According to PET-OMAD-S (machine-learned potential), wurtzite SiGe (-2.4% biaxial strain parallel to (11-20)) has a softest optical mode frequency at q = 0 (negative if unstable) of 58.11 cm⁻¹.
At the PBE+D3 level, wurtzite lithium chloride shows an average electronic part of the relative permittivity of 2.447, a static refractive index n(0) averaged over directions of 1.564 and a birefringence Δn (n_e − n_o) of 0.010. In the lab, LiCl (Fm-3m) shows an electronic permittivity of 2.68 and a refractive index of 1.662 (at 589.3 nm, immersion method).
According to DFT (r2SCAN), Ru2NbTi in Fm-3m, no. 225 (under 15 GPa pressure) has a calculated band gap of 0.00 eV.
At the MACE-MPA-0 (machine-learned potential) level, Ba2SrTi3O9 in Amm2 (-0.75% uniaxial strain along [100]) shows an elastic strain energy of 0.442 meV per atom and a uniaxial stress (tension positive) of -1.429 GPa.
According to PET-MAD-S 1.6+D3(BJ) (machine-learned potential), wurtzite InSb in P63mc has a volume of 34.4 Å³ per atom. When InSb (F-43m) is measured, the volume is 33.98 Å³/atom (diffraction).
According to DFT (PBE), SiC (carborundum) in Cm, no. 8 has a mean density of states in a window of roughly ±0.2 eV centred on E_F of 0.200 states/eV per atom.
At the DFT-LDA level, delta′-niobium(III) nitride (starting prototype: NiAs) (remark: doubtful: it includes the strain energy of another functional's geometry) shows a total energy with respect to the P63/mmc structure of 138.7 meV per atom.
According to DFT (PBE), Hf2As2S in P-3m1, no. 164 (remark: doubtful: the gap is so narrow that the bands may be inverted) has a directionally averaged hole effective mass (harmonic mean) of 0.263 m_0.
At the MACE-MPA-0 (machine-learned potential) level, AlNi6Co in P4/mmm, no. 123 shows a formation energy from the elements of -0.20 eV atom⁻¹.
According to GFN1-xTB (tight binding), PbGe2Si5 in R3m, no. 160 has an elastic stiffness coefficient c33 of 116.9 GPa and an elastic stiffness coefficient c44 of 22.76 GPa.
According to AM05, SnSiO4 in P21, no. 4 (under uniaxial strain of +3.6% in the [100] direction, other dimensions fixed) has a calculated minimum vertical band gap of 2.604 eV.
According to MACE-MPA-0 (machine-learned potential), MoTi in Pm-3m, no. 221 has a volume of 15.9 Å³ per atom.
According to DFT (PBEsol), B2CS in R3m, no. 160 (+2.4% biaxial strain parallel to (11-20)) has an elastic strain energy of 11.01 meV per atom and a mean in-plane normal stress in the tension-positive convention of 7.867 GPa.
According to DFT-LDA, IrPt in R-3m has a mean density of states in a window of roughly ±0.2 eV centred on E_F of 1.302 states/eV per atom and an average Fermi velocity of 4.980 10⁵ m/s.
According to SevenNet-l3i5 (machine-learned potential), Ga2CdSiO6 in P-6m2, no. 187 has a volume of 12.4 Å³ per atom.
At the rigid-ion Morse (force field) level, GeSi3O8 in P-4, no. 81 (+1% biaxial strain parallel to (001)) (remark: doubtful) shows an elastic strain energy of 1.298 meV per atom and a mean in-plane normal stress in the tension-positive convention of 1.157 GPa.
At the optB88-vdW level, GeCdZn2O4 in Pm, no. 6 shows an effective mass of electrons of 1.08 m_0.
At the PET-OMAD-S (machine-learned potential) level, L12 AuAg3 in Pm-3m shows a compression modulus of 123 GPa.
According to DFT (PBEsol), LaFeO3 (lanthanum iron oxide) in Pnma, no. 62 has a largest Fe–ligand distance in the first coordination shell of 1.932 Å.
According to GW (G0W0 from PBE), perovskite potassium zinc trifluoride (under uniaxial strain of -0.75% in the [001] direction) has a calculated minimum vertical band gap of 8.961 eV.
At the DFT-LDA level, Hg2MgS2Se in P3m1, no. 156 (under 2 GPa pressure) shows a volume of 24.3 Å³ per atom.
According to HSE06@PBE, Hf8CaBa7O24 in Pm-3m, no. 221 has a calculated minimum vertical band gap of 5.317 eV.
At the SevenNet-l3i5 (machine-learned potential) level, HgNiAsBr in P3m1, no. 156 (remark: doubtful: it relaxed to a cell whose proportions differ from the given one's by over 8%) shows a compression modulus of 61 GPa.
According to AM05, InGaZnO4 (indium gallium zinc oxide) in R3m, no. 160 (under uniaxial strain of +1% in the [11-20] direction) has a volume of 11.9 Å³ per atom.